{"formula": "SrO2", "sg": "No. 139", "case": "uniaxial strain ε = +2% along [100]", "xc": "OFR2", "calculated band gap [eV]": 2.77}
{"formula": "Nb2TaSiGe5", "sg": "C2", "xc": "HSE03+SOC", "calculated band gap [eV]": 0.00}
{"formula": "AsSe", "sg": "No. 14", "xc": "ωB97X", "calculated band gap [eV]": 6.23, "experimental value": "AsSe (amorphous): optical gap 1.55 eV (298 K, glass; edge at 15% transmission, 0.178 cm thick (absorption about 8 cm-1), optical transmission)"}
{"formula": "Hf2Pd3Si4", "sg": "No. 164", "xc": "vdW-DF-C09", "calculated band gap [eV]": 0.00}
{"formula": "Hg3S2Te", "sg": "No. 9", "case": "P1 atomic arrangement", "xc": "PBEsol", "remark": "doubtful: it relaxed to a cell whose proportions differ from the given one's by over 8%", "calculated band gap [eV]": 0.00}
{"formula": "B7N3P3As", "sg": "Imm2", "case": "at 12 GPa", "xc": "PBE0", "calculated band gap [eV]": 1.75}
{"formula": "La2O3", "sg": "No. 62", "case": "(100) in-plane biaxial strain of -1%", "xc": "PBE0", "calculated band gap [eV]": 4.51, "experimental value": "unstrained La2O3 (hexagonal, P-3m1): band gap 5.8 eV"}
{"formula": "cubic spinel CdIn2O4", "case": "at 12 GPa", "xc": "PBEsol", "calculated band gap [eV]": 1.26}
{"formula": "Zr2Al2C3", "sg": "No. 12", "xc": "LDA", "calculated band gap [eV]": 0.00}
{"formula": "MgAg2GeSe4", "sg": "No. 40", "xc": "HSE06", "calculated band gap [eV]": 1.14}
{"formula": "Sr2SnS3", "sg": "No. 12", "xc": "TASK", "calculated band gap [eV]": 3.11}
{"formula": "BS", "sg": "No. 42", "case": "lattice fixed to that of BSe", "xc": "HSEsol", "calculated band gap [eV]": 2.45, "experimental value": "BS (rhombohedral (r-BS), R-3m): optical gap 3.1 eV (powder, absorption onset at 400 nm, p-type, UV-vis absorption)"}
{"formula": "CoNi5Al2", "sg": "No. 139", "xc": "PBEsol", "calculated band gap [eV]": 0.00}
{"formula": "Co2PdPtMn8", "sg": "C2/m", "case": "on the lattice of Co2PdPtNi8", "xc": "PBEsol", "remark": "doubtful", "calculated band gap [eV]": 0.00}
{"formula": "LaAlO", "sg": "P4/nmm", "case": "+2% biaxial strain in the (001) plane", "xc": "LDA", "calculated band gap [eV]": 0.00}
{"formula": "C17H22B10", "sg": "No. 2", "case": "at 2 GPa", "xc": "SCAN+rVV10", "calculated band gap [eV]": 1.93}
{"formula": "Ba5Sb2OTe", "sg": "No. 123", "xc": "PBEsol+D3", "calculated band gap [eV]": 0.37}
{"formula": "WMoS3Te", "case": "free-standing 2D crystal, under an in-plane biaxial strain of +1.6%", "xc": "LDA (VWN)", "calculated band gap [eV]": 1.02}
{"formula": "NbSn2S2Se4", "sg": "No. 156", "case": "(0001) in-plane biaxial strain of +1.2%", "xc": "SCAN+rVV10", "calculated band gap [eV]": 0.00}
{"formula": "Pb2ZrTiN4", "sg": "No. 99", "case": "lattice fixed to that of Ba2ZrTiN4", "xc": "M05-2X", "calculated band gap [eV]": 3.45}
{"formula": "LaAlTa2O8", "sg": "No. 82", "xc": "B3LYP", "calculated band gap [eV]": 4.97}
{"formula": "NbO", "sg": "No. 221", "case": "+1.5% strain along [111], no Poisson relaxation", "xc": "r2SCAN", "calculated band gap [eV]": 0.00, "experimental value": "unstrained NbO (Pm-3m): band gap 0 eV (a metal, no gap)"}
{"formula": "Pd4Cd3", "sg": "R-3", "case": "on the lattice of Pd4In3", "xc": "HSE06", "calculated band gap [eV]": 0.00}
{"formula": "HfCoC2", "sg": "No. 129", "xc": "HSE06", "calculated band gap [eV]": 0.00}